Calculated properties

CuGaSSe (space group Cc) | PET-OMat-S (machine-learned potential) | B$_0$ 67 GPa
Se (space group P3$_1$21), +1.5% uniaxial strain parallel to [0001] | MACE-MPA-0+D3(BJ) (machine-learned potential) (remark: doubtful: it relaxed to a cell whose proportions differ from the given one's by over 8%) | volume per atom 29 Å³ per atom [observed: unstrained Se (P3221): volume 27.10 Å³/atom (diffraction)]
Ti$_2$IrNiSi$_2$ (space group Pmn2$_1$), (100) biaxial strain, ε = -3% | r2SCAN meta-GGA | density of states within about 0.4 eV of the Fermi energy 0.608 states/eV per atom | strain energy 28.06 meV per atom | average in-plane stress (tensile positive) -11.09 GPa
V$_2$MoS$_6$ (space group P4$_2$/mnm), under 10 GPa | WC | density of states within about 0.4 eV of the Fermi energy 0.654 states/eV per atom
Pb2NbSnO6 (space group P4/mmm) | MACE-MPA-0 (machine-learned potential) | volume per atom 14 Å³ per atom
InCrV$_2$O$_8$ (space group C2/m), (001) biaxial strain, ε = -2% | DFT (PBEsol) | volume per atom 12 Å³ per atom
Sr$_7$CaTi$_8$O$_{24}$ (space group Pm$\bar{3}$m) | DFT (PBE) | enthalpy of formation -3.2 eV atom⁻¹
cubic CeO$_2$, (111) biaxial strain, ε = +0.5% | PBE+D3 | volume per atom 14 Å³ per atom [observed: unstrained CeO2 (Fm-3m): volume 13.18 Å³/atom (298 K, diffraction)]
In$_6$P$_2$AsSb$_3$ (space group Pmm2) | r2SCAN meta-GGA (remark: without LO-TO splitting) | highest phonon wavenumber at q = 0 (without LO–TO splitting) 290 1/cm
Sn$_2$CSi (space group P$\bar{4}$m2) | PW91 (remark: doubtful) | density of states within about 0.2 eV of the Fermi energy 0.105 states/eV per atom
MoReTe$_4$ (space group P$\bar{6}$m2) | DFT-LDA | volume per atom 24 Å³ per atom
CdHgSeTe (space group R3m), +3% biaxial strain in the (0001) plane | PET-MAD-S 1.6 (machine-learned potential) | volume per atom 33 Å³ per atom
hexagonal WN (space group P$\bar{6}$m2), -1.5% uniaxial strain parallel to [11$\bar{2}$0] | DFT (PBE) | density of states within about 0.2 eV of the Fermi energy 0.522 states/eV per atom | average Fermi velocity 7.024 10⁵ m/s | strain energy 3.746 meV per atom | applied uniaxial stress (σ > 0 for tension) -7.970 GPa
Zr$_2$Ta$_3$ (space group R$\bar{3}$m) | EAM (force field) | B$_0$ 156 GPa
Pd$_8$In$_3$Sn (space group P$\bar{6}$m2) | MACE-MPA-0 (machine-learned potential) | C$_{44}$ 13.23 GPa | ν$_H$ 0.405 | v$_L$ (polycrystal) 3.803 km/s | S-wave velocity of the polycrystalline material 1.518 km/s | Debye temperature from elastic constants 198.0 K
FeCoMn (space group P3m1) | DFT (PBEsol) (remark: doubtful) | density of states within about 0.2 eV of the Fermi energy 1.374 states/eV per atom | average Fermi velocity 2.914 10⁵ m/s | spin polarisation near the Fermi level -3.36 % | maximum local spin moment 0.741 μB | isotropically averaged Drude plasma energy 6.265 eV | in-plane Drude plasma frequency 6.930 eV
In$_2$GaAlAs$_4$ (space group Pm), biaxially strained by +2% in the (001) plane, cell otherwise fixed | DFT (PBE) | strain energy 8.009 meV per atom | average in-plane stress (tensile positive) 2.463 GPa
Li$_2$GaAlGe$_2$ (space group R3m) | DFT (PBE) | volume per atom 18 Å³ per atom
LuSbBi (space group C2) | SevenNet-0 (machine-learned potential) | enthalpy of formation -0.5 eV atom⁻¹
Cu$_3$In$_4$Sn (space group P4mm) | DFT-LDA (remark: doubtful) | density of states within about 0.2 eV of the Fermi energy 0.433 states/eV per atom
Sc2In2AlN5 (space group Imm2) | DFT (PBE) | cell length a 3.179 Å | unit-cell edge length b 4.587 Å | length of lattice vector c 15.92 Å | theoretical density 5.962 g cm⁻³ | average nearest-neighbour interatomic distance 2.201 Å | minimum first-shell distance around In 2.263 Å
Cu$_2$CdGeTe$_4$ (space group I$\bar{4}$), (110) biaxial strain, ε = +0.75% | PET-OMAD-S (machine-learned potential) | volume per atom 28 Å³ per atom
Ge$_3$C (space group P2/m) | r2SCAN meta-GGA | density of states within about 0.2 eV of the Fermi energy 0.134 states/eV per atom
Co2Ni2CuPd (space group P3m1), +2% uniaxial strain along [0001] | DFT (PBE) | density of states within about 0.4 eV of the Fermi energy 1.184 states/eV per atom | spin polarisation near the Fermi level -67.64 % | maximum local spin moment 1.847 μB | strain energy 3.911 meV per atom | applied uniaxial stress (σ > 0 for tension) 5.250 GPa